First-principles data

Crystal; Space group; Case; Functional; Remark; Result; expt.
L11 CoPt; R-3m; -; DFT-PBEsol; -; magnetic moment per atom 1.07 μB per atom; CoPt (tetragonal, P4/mmm): saturation moment per atom 1.18 μB (low temperature)
scrutinyite-type tin dioxide; -; -; DFT-PBEsol; without LO-TO splitting; highest Γ-point phonon frequency 713 cm-1; SnO2 (rutile, P42/mnm): highest zone-centre phonon 782 cm⁻¹ (single crystal, B2g, Raman active)
MnP-type nickel monosilicide; -; [001] axis strained uniaxially by +2.4%; DFT-PBE; without LO-TO splitting; highest Γ-point phonon frequency 400 cm-1; NiSi (Pnma): highest zone-centre phonon 398 cm⁻¹ (film, Raman scattering at room temperature)
Co2FeSi; Fm-3m; -; DFT-PBEsol; -; "lattice parameter a 5.551 Å; ρ 7.835 g/cc; average distance from each atom to its closest neighbor 2.404 Å"; a = 5.66 Å (full-Heusler L2_1)
Hf₇NbN₈; C2/m, No. 12; -; SevenNet-l3i5 (machine-learned potential); -; average volume per atom 11.6 A^3/atom; -
Hf₂TaNi₂Si₃; Cm, No. 8; (001)-plane biaxial strain: -0.8%; DFT-PBE; -; density of states N(E) averaged over approximately EF ± 0.4 eV 0.435 states/eV per atom; -
TiPt₂Se₃S₃; -; 2D sheet; DFT (LDA); doubtful; electron work function 5.54 eV; -
Li₂AgPb; F4̄3m, No. 216; -; rev-vdW-DF2; -; "C44 33.01 GPa; ν (Hill average) 0.325"; -